Simulation summary

orthorhombic Cs2HfSeS2 (Cmcm) | hybrid DFT (HSE06) | calculated lowest direct bandgap 2.79 eV | calculated band gap in the presence of spin-orbit coupling 2.78 eV | calculated minimum vertical band gap in the presence of SOC 2.78 eV
monoclinic Hg3(SO4)2(OH)2·H2O (C2/c) | r²SCAN+rVV10 | slope of Eg versus pressure 2.0 meV/GPa | calculated hydrostatic deformation potential of the gap (dE_g/dlnV) -0.09 eV | calculated volume deformation potential of the minimum direct band gap -0.40 eV | K 48.0 GPa
hexagonal AuSc3N2 (P6_3/mmc) | DFT (r2SCAN) | CIE L* 69 | CIE a* 5 | b* coordinate in CIELAB colour space 28 | CIE 1976 a,b chroma 28
orthorhombic BaPd2Ga5 (Immm) | DFT (r2SCAN) | per-atom electron population of the occupied Ga(4p) states 2.1 | Ga 4p-band center vs. EF (occupied states) -3.28 eV
monoclinic Tl2UO2S2 (C2/m) | r²SCAN+rVV10 | per-atom electron population of the occupied U(5f) states 2.7 | band center ε_5f − E_VBM of occupied U states -2.56 eV | per-atom electron population of the occupied O(2p) states 4.3 | band center ε_2p − E_VBM of occupied O states -3.99 eV | per-atom electron population of the occupied S(3p) states 4.5 | band center ε_3p − E_VBM of occupied S states -1.63 eV
hexagonal YCo6Si6 (P6/mmm) | DFT (r2SCAN) | interband ε2 at 0.5 eV 57 | interband ε2 at 0.75 eV 28 | interband ε2 at 1 eV 21 | interband ε2 at 1.25 eV 21 | interband ε2 at 1.5 eV 27 | interband ε2 at 2 eV 9.2
tetragonal Rb2BaBi2O7 (I4/mmm) | DFT (r2SCAN) | formation energy from the elements -1.59 eV/atom
monoclinic CsPb2CeCl8 (P2/m) | r²SCAN+U | modulus of the Ce atomic spin moment with SO coupling 0.98 Bohr magnetons | net spin moment with SOC 0.99 μB per formula unit
cubic NbCoRuSn (F-43m) | DFT (r2SCAN) | Curie point Tc 267 K | mean-field transition temperature TMF 315 K | Weiss temperature 264 K | magnon bandwidth 437 meV | spin-wave stiffness 429 meV Å² | exchange stiffness constant Aex 5.5 pJ/m
orthorhombic Ca3Cd2Tl (Cmmm) | DFT (r2SCAN) | Ca 3d partial density of states at the Fermi level per eV per Ca atom 0.51 | Cd 4d partial density of states at the Fermi level per eV per Cd atom 0.006 | Tl 6s partial density of states at the Fermi level per eV per Tl atom 0.033 | Tl 6p partial density of states at the Fermi level per eV per Tl atom 0.48
orthorhombic Na4CaH6 (Cmcm) | DFT (r2SCAN) | average electron effective mass 0.68 m₀
tetragonal NbPt2 (I4/mmm) | DFT (r2SCAN) | bulk modulus B 255 GPa
Ba2Ir2Ge2B (C2/m) | DFT (r2SCAN) (remark: metallic, and in good metals electrons carry most of the heat) | K/G 1.91 | longitudinal speed of sound 3.56 km/s | transverse wave speed cT 1.98 km/s | average speed of sound 2.20 km/s | ΘD 229 K | minimum phonon thermal conductivity 0.51 W/(m·K)
rhombohedral Cs2PtU3O12 (R-3m) | r²SCAN shifted to the HSE06 gap | refractive index at 589 nm (E ⊥ c) 2.18 | nc(589 nm) 2.28
Sr3Te2S (I4/mmm) | r²SCAN+rVV10 | elastic tensor component C11 71.9 GPa | elastic tensor component C12 34.3 GPa | elastic tensor component C13 12.5 GPa | elastic tensor component C33 97.9 GPa | elastic tensor component C44 18.8 GPa | elastic tensor component C66 41.7 GPa
tetragonal Co2MnSi (P4/mmm) | DFT (r2SCAN) (remark: metallic, and in good metals electrons carry most of the heat) | κe at 300 K (Wiedemann–Franz, PBEsol) 100 W/(m·K) | K/G 1.84 | longitudinal speed of sound 7.25 km/s | transverse wave speed cT 4.07 km/s | average speed of sound 4.53 km/s | ΘD 607 K | minimum phonon thermal conductivity 1.7 W/(m·K); vs experiment: Co2MnSi (Fm-3m): Debye temperature 520 K (calorimetric, low-temperature specific heat)
monoclinic Tl2MnSb2Se6 (C2/m) | r²SCAN+rVV10 | total magnetic moment per atom 0.29 μB per atom
monoclinic BaNp(PO4)2 (C2/c) | DFT (r2SCAN) | modulus of the Np atomic spin moment with SO coupling 2.53 Bohr magnetons
monoclinic La2RuZn2 (C2/m) | DFT (r2SCAN) (remark: elastically unstable) | elastic tensor component C44 6.6 GPa | elastic tensor component C55 26.7 GPa | elastic tensor component C66 6.1 GPa | elastic tensor component C15 -3.0 GPa | elastic tensor component C25 7.0 GPa | elastic tensor component C35 5.6 GPa
hexagonal HfRuGa (P-62m) | DFT (r2SCAN) | average interband dielectric loss factor ε″ over the 800–2500 nm band 32
trigonal LiTlCeBr6 (P-31c) | hybrid DFT (HSE06) | calculated band gap 1.66 eV
monoclinic TiPd3In (C2/m) | DFT (r2SCAN) | σ_abs/V for a small spherical nanoparticle in water at λ = 400–700 nm 12 μm²/μm³ | σ_abs/V for a small spherical nanoparticle in water at λ = 700–1350 nm 3.9 μm²/μm³
Zr6Sb2P (P-62m) | DFT (r2SCAN) | per-atom electron population of the occupied P(3p) states 3.6 | P 3p-band center vs. EF (occupied states) -4.52 eV
monoclinic CuAl2(P2O7)2 (P2_1/c) | DFT (r2SCAN) | calculated volume deformation potential of the minimum direct band gap -1.62 eV | logarithmic volume derivative of the magnetic moment 0.03 | K 77.3 GPa
C4H6LiN3O6 (P-1) | hybrid DFT (HSE06) | calculated band gap 5.02 eV
monoclinic Ca2Bi10O17 (Cm) | hybrid DFT (HSE06) | calculated band gap 2.14 eV
Sr2AgZn3Si4 (P-4m2) | DFT (r2SCAN) | formation energy from the elements -0.28 eV/atom
YV2Si2 (I4/mmm) | DFT (r2SCAN) | V/N 16.7 Å³ per atom
orthorhombic Ca2AgUS5 (Cmc2_1) | DFT (r2SCAN) | calculated band gap 0.88 eV
rhombohedral CsPu(SO4)2 (R-3) | r²SCAN+U | EFG Vzz (Cs) 6.87 ×10²¹ V/m² | EFG asymmetry (Cs) 0.12 | magnitude of e²qQ/h at the Cs site 0.570 MHz | maximum cesium nuclear quadrupole resonance (NQR) frequency 0.122 MHz | EFG Vzz (S) -2.84 ×10²¹ V/m² | EFG asymmetry (S) 0.08
orthorhombic Ba4Au2In (Cmmm) | DFT (r2SCAN) | formation energy from the elements -0.58 eV/atom
rhombohedral CH3O3PPb (R-3) | r²SCAN+rVV10 | V/N 14.0 Å³ per atom